Simulation summary

Crystal  Symmetry  System  experiment  Theory  Remark  Result
Mg2ZrTiS6  R3  -  -  DFT (r2SCAN)  doubtful: it includes the strain energy of another functional's geometry  formation energy -1.63 eV/atom
HfPtSi  Pnma  -  volume 15.91 Å³/atom (diffraction)  DFT (r2SCAN)  -  volume 16.0 Å^3/atom
Ga2AlBP4  Pm  -4.5% biaxial strain in the (001) plane  -  PET-MAD-S 1.6 (machine-learned potential)  -  volume 16.9 Å^3/atom
Pb2SSe  R-3m  -  -  PET-MAD-S 1.6 (machine-learned potential)  -  c44 39.19 GPa; νH 0.294; speed of sound (longitudinal, polycrystalline) 3.303 km/s; transverse sound velocity vt of the polycrystalline aggregate 1.783 km/s; Debye temperature from elastic constants 194.8 K
Al2PAs  R3m  -  -  DFT-PBE  -  average electronic part of the relative permittivity 8.741
TaMoSe2Te2  P-6m2  -  -  DFT-PBEsol  -  density of electronic states g(E) within roughly 0.2 eV on either side of the Fermi level 0.845 states/eV per atom
Mn3Fe5  Cmm2  -  -  DFT-PBEsol  -  net magnetic moment μ 1.63 μB per atom
FeVO3  R3c  +3% biaxial strain in the (0001) plane  -  DFT (r2SCAN)  -  calculated band-gap energy 0.00 eV
W4N3  I4/mmm  at 4 GPa  -  DFT-PBE  -  volume 11.1 Å^3/atom
BaCa2P2  Cmc2_1  -  -  MACE-MPA-0 (machine-learned potential)  -  volume 29.1 Å^3/atom
Fe3Co4Ni  Amm2  -  -  rSCAN  -  net magnetic moment μ 1.98 μB per atom
gamma-silicon nitride  Fd-3m  +0.5% biaxial strain in the (001) plane  -  CHGNet 0.3.0 (machine-learned potential)  -  strain energy per atom 0.384 meV/atom; mean in-plane stress σ∥ (positive = tensile) 1.499 GPa
NaLiCu2O4  P-1  -  -  DFT-PBE  -  Voigt–Reuss–Hill shear modulus 34.12 GPa; E_VRH 87.87 GPa; νH 0.288; speed of sound (longitudinal, polycrystalline) 5.246 km/s; transverse sound velocity vt of the polycrystalline aggregate 2.864 km/s; Debye temperature from elastic constants 427.2 K
In2GaSb2As  Imm2  -  -  MACE-MPA-0 (machine-learned potential)  -  lowest optical-branch frequency at the BZ center (negative for an imaginary mode) 46.24 cm-1
wurtzite magnesium telluride  -  -  band gap 3.49 eV (β, wurtzite, direct)  DFT-PBE  -  calculated band-gap energy 2.40 eV
Ru3Co5  Pmm2  +3% biaxial strain in the (010) plane, other dimensions held  -  DFT-PBE  -  density of electronic states g(E) within roughly 0.2 eV on either side of the Fermi level 1.628 states/eV per atom
EuPdRuAs2  P4/nmm  -  -  DFT-PBE  -  formation energy -0.74 eV/atom
Ti2S3Se  P3m1  -  -  DFT (LDA)  -  lowest optical-branch frequency at the BZ center (negative for an imaginary mode) 43.78 cm-1
H2Mg2SiO5  Imm2  -1% biaxial strain in the (001) plane  -  DFT-PBEsol  -  me* 0.46 mₑ
Ti7NiSi8  Cm  -  -  MACE-MPA-0 (machine-learned potential)  -  lowest optical-branch frequency at the BZ center (negative for an imaginary mode) 62.96 cm-1
In2Al2NAs3  Pm  +2.4% uniaxial strain along [100]  -  DFT (LDA)  -  cell parameter a 5.543 Å; unit-cell edge length b 3.771 Å; c-axis lattice parameter 7.959 Å; theoretical density 5.215 g/cm^3; mean nearest-neighbour distance 2.254 Å; minimum distance from As to its nearest neighbors 2.418 Å
Ta2O5  Cmmm  +0.5% biaxial strain in the (001) plane  -  PET-OMat-S+D3(BJ) (machine-learned potential)  -  strain energy per atom 1.244 meV/atom; mean in-plane stress σ∥ (positive = tensile) 2.792 GPa
Sc3SnN  Pm-3m  -  -  DFT-PBEsol  -  lowest optical-branch frequency at the BZ center (negative for an imaginary mode) 152.7 cm-1
NaLiO2  P3m1  -  -  SevenNet-l3i5 (machine-learned potential)  -  volume 11.0 Å^3/atom